Calculated properties

Within r²SCAN, AlCo4Mn3 [Cmmm, #65] (Cmmm order with 33% unlike pairs) is found to have a crystallographic density D_x of 7.768 g/cm3 and an average nearest-neighbor distance of 2.452 Å.
RhBaO6I [P312, #149] was studied in AM05 (remark: doubtful: it includes the strain energy of another functional's geometry), where its E_f equals -1.16 eV/atom.
low cristobalite (SiO2) (+3% shear strain between [001] and [110]) was studied in GGA-PBEsol, where its hole conductivity effective mass (directional harmonic mean) equals 1.797 m0, its E(ε) − E(0) equals 2.987 meV atom⁻¹ and its shear component of the stress tensor equals 2.131 GPa.
CuSrO6I [P-31c, #163] (-1% biaxial strain in the (0001) plane) was studied in PET-OMat-S (machine-learned potential), where its E(ε) − E(0) equals 1.814 meV atom⁻¹ and its mean in-plane stress σ_∥ (positive = tensile) equals -2.091 GPa.
Within PET-OMat-S+D3(BJ) (machine-learned potential), C12H12Br2Cl2CuN2 [P-1, #2] (+3% biaxial strain in the (001) plane) is found to have a cell volume per atom of 12.3 A^3/atom. Measurements on unstrained C12H12Br2Cl2CuN2 (P-1) find a volume of 12.40 Å³/atom (111 K, diffraction).
CrIrTe [Cmcm] was studied in optB88-vdW, where its density of states within about 0.2 eV of the Fermi energy equals 0.398 states/eV per atom.
Within MVS, Mo3NbHf2 [R-3m, #166] (+1% biaxial strain in the (0001) plane) is found to have a density of states within about 0.2 eV of the Fermi energy of 0.526 states/eV per atom.
Cu3IrTa4 [Pmmm, #47] (+0.75% uniaxial strain along [010]) was studied in SG4, where its density of states within about 0.2 eV of the Fermi energy equals 0.740 states/eV per atom, its E(ε) − E(0) equals 0.226 meV atom⁻¹ and its uniaxial normal stress (compression negative) equals 0.793 GPa.
Within vdW-DF-cx, Cr3Sr2As2O2 [I4/mmm, #139] (spins ferromagnetic) is found to have a net magnetic moment μ of 0.78 μ_B/atom.
InB2Sb3 [Imm2] was studied in r²SCAN, where its cell volume per atom equals 22.8 A^3/atom.
Al4NiPtRu2 [P4mm, #99] was studied in MACE-MPA-0 (machine-learned potential), where its cell volume per atom equals 13.4 A^3/atom.
Within mBEEF, NiCo3W2Si6 [R3m, #160] is found to have a density of states within about 0.4 eV of the Fermi energy of 0.450 states/eV per atom.
ordered Sn0.4Ge0.6S0.4Se0.6 [R3m, #160] was studied in HSE, where its calculated energy gap equals 0.23 eV.
Within SevenNet-0 (machine-learned potential), AlGa3Si4O14 [P1] is found to have a bulk modulus K of 111 GPa.
Lu3O [P6_322, #182] was studied in SevenNet-l3i5 (machine-learned potential), where its cell volume per atom equals 19.9 A^3/atom.
BaSiO3 [P212121] (+2.4% biaxial strain in the (001) plane, other dimensions held) was studied in r²SCAN, where its energy at which optical absorption first reaches 10 per micrometre equals 6.356 eV, its reflectance (589 nm) equals 6.783 %, its refractive index at a wavelength of 589 nm equals 1.704, its 589 nm extinction coefficient equals 0.000, its refractive index at a wavelength of 193 nm equals 2.146 and its 193 nm extinction coefficient equals 0.169. Measurements on unstrained BaSiO3 (P212121) find a refractive index of 1.67.
PtSn3S7Te [R3m, #160] (+1% uniaxial strain along [0001]) was studied in HSE, where its cell volume per atom equals 24.3 A^3/atom.
Within GGA-PBEsol, Cu8Li [I4/mmm, #139] is found to have a density of states within about 0.2 eV of the Fermi energy of 0.306 states/eV per atom, a G_H of 53.12 GPa, an aggregate Young's modulus Y (VRH) of 141.4 GPa, a C11 of 239.4 GPa, a C12 of 62.77 GPa and a C13 of 118.2 GPa.
Within PET-OMAD-S (machine-learned potential), PbCaTe2 [P4/mmm, #123] is found to have a bulk modulus K of 41 GPa.
Within rVV10, C16H11N3 [P-1, #2] (at 1 GPa) is found to have a cell volume per atom of 8.9 A^3/atom. Measurements on C16H11N3 (P-1) at ambient pressure find a volume of 9.89 Å³/atom (293 K, diffraction).
Within GGA-PBEsol, Al4InCo [Pm, #6] is found to have a density of states within about 0.2 eV of the Fermi energy of 0.400 states/eV per atom.
Within r²SCAN+D3(BJ), C3Se8 [P-1, #2] is found to have a cell volume per atom of 23.7 A^3/atom.
Within r²SCAN+D4, C3H5N3O8 [Cmc2_1, #36] (at 4 GPa) is found to have a cell volume per atom of 8.6 A^3/atom. Experimentally, C3H5N3O8 (Cmc21) at ambient pressure has a volume of 10.48 Å³/atom (293 K, diffraction).
CP2OSe2 [P2_12_12_1, #19] was studied in r²SCAN+D3(BJ), where its cell volume per atom equals 23.3 A^3/atom.
Within r²SCAN, Nb7V3 [C2/m, #12] is found to have a cell volume per atom of 16.7 A^3/atom.
HgNi6Mn [P-6m2, #187] was studied in PET-OMat-S (machine-learned potential) (remark: without LO-TO splitting), where its top zone-centre optical mode equals 260 cm^-1.
Co6MnMo [P-6m2, #187] was studied in r²SCAN (remark: doubtful), where its net magnetic moment μ equals 1.25 μ_B/atom.
Within PET-OMat-S (machine-learned potential), Ti2BN [Cmcm, #63] (+3% uniaxial strain along [010]) is found to have a cell volume per atom of 10.3 A^3/atom.
Within HSE, ZnCd2Mg3Te6 [P-4m2, #115] (+0.5% uniaxial strain along [001]) is found to have a unit cell dimension a of 4.541 Å, a lattice parameter c of 19.45 Å, a crystallographic density D_x of 4.672 g/cm3, an average nearest-neighbor distance of 2.775 Å, a minimum first-shell distance around Zn of 2.703 Å and a distance from zinc to the furthest atom in its first coordination sphere of 2.703 Å.
Within GGA-PBEsol, LuY2La3O9 [P3m1, #156] (-1.5% biaxial strain in the (10-10) plane) is found to have an electron effective mass m* of 1.94 m0.
Within DFT-LDA, Pb2Sc2Mg [P4/mbm, #127] (remark: doubtful: it includes the strain energy of another functional's geometry) is found to have an E_f of -0.37 eV/atom.
NiIr3Si2 [Ibam, #72] was studied in HSE, where its calculated energy gap equals 0.00 eV.